Simulation summary

Compound & Space group & Case & Theory & Remark & Result & measured \\
\hline
PtZr3SSe7 & P3m1 & - & rVV10 & - & shear modulus (Hill average) 23.53 GPa; Young's modulus (Hill average) 58.49 GPa; elastic constant C11 116.5 GPa; elastic constant C12 29.54 GPa; elastic constant C13 14.65 GPa; elastic constant C33 40.18 GPa & - \\
Mg$_3$Mn$_3$Se$_4$Te$_2$ & P3m1 & - & AM05+U+SOC & not the ground state & largest spin moment on one atom 4.624 μB; largest orbital moment on one atom, in size 0.012 μB & - \\
HfInMoN & P$\bar{3}$m1 & - & r²SCAN & - & density 10.60 g/cm³; mean distance to the nearest neighbour 2.372 Å; lattice constant a 3.233 Å; lattice constant c 13.97 Å; mean distance from the Mo site to its 3 nearest neighbours 2.107 Å & - \\
C$_4$LaY & Cmmm & - & r²SCAN & - & volume 15.6 Å³/atom & - \\
ordered Si$_{0.5}$Ge$_{0.125}$Sn$_{0.375}$ & Pmm2 & (010) plane strained biaxially by -0.8% & GGA-PBEsol & - & lowest optical phonon at the zone centre (negative if imaginary) 56.53 cm⁻¹ & - \\
ordered Cd$_{0.2}$Hg$_{0.4}$Zn$_{0.4}$Te & R3m & - & PET-OMat-S (machine-learned potential) & - & volume 33.8 Å³/atom & - \\
Ge$_2$Si$_2$Ti$_3$V & Pm & - & GGA-PBEsol & - & energy of formation -0.63 eV/atom & - \\
AsCaInO & P6$_3$mc & - & SevenNet-0 (machine-learned potential) & - & energy of formation -1.41 eV/atom & - \\
ordered Cd$_2$PbSe$_{1.5}$S$_{0.5}$Te & C2 & - & optPBE-vdW & - & hole mass (harmonic mean over directions) 0.819 m_e & - \\
BeTe$_4$Zn$_3$ & P$\bar{4}$3m & (001) plane strained biaxially by -3% & GGA-PBEsol & - & volume 25.6 Å³/atom & - \\
Br$_2$ILa & Cmc2$_1$ & under uniaxial strain of +2% in the [100] direction & PBEsol+D3(BJ) & - & computed smallest direct gap 2.657 eV & - \\
Sc3Se2S & Immm & +1% uniaxial strain along [001] & GGA-PBEsol & - & lowest optical phonon at the zone centre (negative if imaginary) 83.47 cm⁻¹ & - \\
CoGaPdTi & F$\bar{4}$3m & - & HSE12s & - & volume 14.1 Å³/atom & - \\
D019 Fe$_3$Sn & P6$_3$/mmc & under uniaxial strain of +1% in the [1$\bar{1}$00] direction & PET-OMat-S (machine-learned potential) & - & energy relative to the unstrained cell 0.669 meV/atom; uniaxial stress, positive in tension 1.594 GPa & - \\
Bi$_2$O$_4$Sr & C2/m & +2% [001] uniaxial strain, lateral dimensions fixed & rVV10 & - & energy relative to the unstrained cell 0.895 meV/atom; uniaxial stress, positive in tension 0.742 GPa & - \\
F$_6$NiSc & R$\bar{3}$ & - & PET-OMat-S (machine-learned potential) & doubtful: the cell is unstable against strain in DFT & bulk modulus 25 GPa & - \\
AgCu$_2$ & P$\bar{3}$m1 & - & r²SCAN & - & energy of formation 0.15 eV/atom & - \\
Al$_2$Ga$_2$NSb$_3$ & R3m & - & r²SCAN & - & density of states within about 0.2 eV of the Fermi level 0.147 states/eV per atom & - \\
AuBNb & P$\bar{6}$2m & - & GGA-PBEsol & - & energy of formation -0.03 eV/atom & - \\
Bi$_4$La$_3$Y & Cmmm & - & vdW-DF2 & - & energy of formation -1.04 eV/atom & - \\
BiBr$_6$CsSr & P312 & - & r²SCAN+D4 & - & computed smallest direct gap 4.051 eV & - \\
CuLiS$_4$Sc$_2$ & I$\bar{4}$2m & - & SevenNet-0 (machine-learned potential) & - & elastic constant C44 18.90 GPa; Poisson's ratio (Hill average) 0.361; longitudinal speed of sound in a polycrystal 5.098 km/s; transverse speed of sound in a polycrystal 2.378 km/s; elastic Debye temperature 283.1 K & - \\
ordered Mg$_{0.5}$Cd$_{0.25}$Zn$_{0.25}$Se$_{0.5}$S$_{0.5}$ & Cm & - & vdW-DF-C09 & - & energy of mixing from Mg2CdZnSe4 and Mg2CdZnS4 in the Cm structure 5.221 meV/atom & - \\
GePdTi & P$\bar{6}$2m & - & MACE-MPA-0 (machine-learned potential) & - & volume 15.8 Å³/atom & volume = 15.52 Å³/atom (293 K, diffraction) \\